Calculated properties

MACE-MPA-0 (machine-learned potential) run on chalcopyrite ZnSnSb2, ε_biax = -2% in the (110) plane finished: volume = 31.5 Å^3/atom
MACE-MPA-0 (machine-learned potential) run on W3ReMn8 (#156) finished: incompressibility = 249 GPa
vdW-DF-C09 run on SrCuSn (P63/mmc) (remark: doubtful: it relaxed to a cell whose proportions differ from the given one's by over 8%) finished: elastic constant C33 = 38.85 GPa, elastic constant C44 = 32.38 GPa, ν (Hill average) = 0.278, longitudinal sound speed in the polycrystalline material = 3.650 km s⁻¹, polycrystalline transverse sound velocity = 2.022 km s⁻¹, Debye temperature (elastic) = 228.0 K
r²SCAN run on Mg2Hg2S3Te (#160) finished: mass density = 5.198 g/cm3, average nearest-neighbor distance = 2.546 Å, lattice parameter a = 4.238 Å, unit-cell parameter c = 41.50 Å, d_avg (Mg site to first-shell neighbours) = 2.592 Å
HSE run on Be2Mg3Se2Te3 (#160) finished: lattice parameter a = 4.160 Å, unit-cell parameter c = 52.43 Å, mass density = 4.004 g/cm3, average nearest-neighbor distance = 2.504 Å, smallest first-neighbour distance of tellurium = 2.414 Å, distance from Te to its farthest first-shell neighbor = 2.787 Å
HSE run on Na2CrO4 (#148) finished: calculated minimum direct band gap = 4.414 eV
GGA-PBEsol run on CaNiN (#131) finished: density of electronic states g(E) within roughly 0.2 eV on either side of the Fermi level = 0.457 states/eV per atom, shear modulus (VRH average) = 59.61 GPa, Hill Young's modulus EH = 153.0 GPa, elastic constant C11 = 324.3 GPa, elastic constant C12 = 54.96 GPa, elastic constant C13 = 56.65 GPa
GGA-PBEsol run on Nb3Cr (#71) finished: incompressibility = 196 GPa
mTASK run on Mg2GeO4 (C2/m), on the lattice of Mg2SnO4 (remark: doubtful: a control may not isolate what it is meant to, or may not be quite as described) finished: strong-absorption edge at α = 10 × 10⁴ cm⁻¹ = 6.065 eV, R(589 nm) = 5.677 %, optical constant n at 589 nm = 1.626, optical constant n at 193 nm = 1.861, extinction coefficient k at 193 nm = 0.207; vs observed: unstrained Mg2GeO4 (Fd-3m): refractive index 1.769 (powder, at 589 nm, grain immersion in white light)
r²SCAN run on inverse perovskite Ti3InN, ε_biax = -1% in the (001) plane finished: volume = 14.7 Å^3/atom
CAM-B3LYP run on K2NaUCl6 (Fm-3m) finished: net magnetic moment μ = 0.30 μB per atom
r²SCAN run on Fe4Ni3Mn (Pmmm) (remark: doubtful) finished: ΔEf = -0.03 eV atom⁻¹
r²SCAN run on Ir4Rh5Ni (#123) finished: density of electronic states g(E) within roughly 0.2 eV on either side of the Fermi level = 1.188 states/eV per atom
MACE-MPA-0 (machine-learned potential) run on Sc5Ag4Zn (#123) finished: elastic constant C44 = 48.21 GPa, ν (Hill average) = 0.290, longitudinal sound speed in the polycrystalline material = 4.400 km s⁻¹, polycrystalline transverse sound velocity = 2.393 km s⁻¹, Debye temperature (elastic) = 292.3 K
LAK run on TaNb9 (#123), +2% biaxial strain parallel to (001), zero out-of-plane strain (remark: doubtful: the k-mesh, or the interpolation on it, may be too coarse) finished: density of electronic states g(E) within roughly 0.2 eV on either side of the Fermi level = 1.521 states/eV per atom
DFT-LDA run on 2H-AlP, ε_biax = -2.25% in the (0001) plane finished: orientationally averaged effective hole mass (harmonic average) = 0.438 m_e, total energy per atom referenced to zero strain = 13.20 meV/atom, half-trace of the in-plane stress tensor (compression negative) = -4.698 GPa